Computed values

| formula | symmetry | case | theory | remark | volume [Å³ per atom] | expt. |
|---|---|---|---|---|---|---|
| silver(III) oxide | Fdd2, No. 43 | uniaxial strain ε = -1.5% along [001] | HSE06 | - | 12.6 | unstrained Ag2O3 (Fdd2): volume = 12.36 Å³/atom (diffraction) |
| H5NBr2 | Imm2, No. 44 | - | LDA | - | 14.6 | - |
| Pb4GeSn3 | Cmm2 | +1.2% uniaxial strain along [001] | PET-MAD-S 1.6 (machine-learned potential) | - | 36.8 | - |
| TaCu3 | P-6m2, No. 187 | - | MS2 | - | 13.3 | - |
| K2Ca2BiAs | P4mm, No. 99 | ε_biax = +1.5% in the (001) plane | r2SCAN | - | 37.6 | - |
| Hf2SnS3Te3 | P3m1 | - | vdW-DF3-opt2 | - | 26.2 | - |
| t-selenium | - | - | r2SCAN+D4 | - | 27.4 | volume = 26.10 Å³/atom (diffraction) |
| Zn2STe | R3m, No. 160 | - | PET-OMAD-S (machine-learned potential) | - | 23.5 | - |
| ScCo4Zn | F-43m, No. 216 | - | r2SCAN+rVV10 | - | 12.7 | - |
| W2IrPt | Pmm2, No. 25 | - | r2SCAN | - | 15.0 | - |
| KMoCl6 | R-3, No. 148 | - | vdW-DF | - | 28.5 | - |
| Na2Li2CaP2 | R-3m, No. 166 | - | PBEsol | - | 19.1 | - |
| BaAlGaB2O7 | R3, No. 146 | uniaxial strain ε = -1.2% along [11-20] | PBEsol | - | 15.1 | - |
| MgZn5S5Se | Cm, No. 8 | - | r2SCAN | - | 20.6 | - |
| Ge3Se4O2 | P1, No. 1 | ε_biax = -2.4% in the (010) plane | LDA | - | 21.4 | - |
| Ba2WAlO6 | Fm-3m, No. 225 | - | PBEsol | - | 12.3 | - |
| InAl3P2As2 | Pmm2, No. 25 | - | SCAN+rVV10 | - | 22.6 | - |
| MgMn2O3 | Immm, No. 71 | - | HSE06 | not the ground state | 10.5 | - |
| Ag2AlBSe4 | I-4, No. 82 | - | PET-OMAD-S (machine-learned potential) | - | 21.3 | - |
| In2SbAs | I-42d, No. 122 | - | PBEsol | - | 31.3 | - |
| HfZr2Al | I4/mmm, No. 139 | - | PBEsol | - | 20.3 | - |
| Zn4CdS2Te3 | Cm, No. 8 | - | r2SCAN | - | 25.9 | - |
| Ti2MoZr6N3 | C2/m | - | r2SCAN+rVV10 | - | 16.7 | - |
| In2Ga2AlAs2Sb3 | Cm, No. 8 | - | r2SCAN+rVV10 | - | 28.2 | - |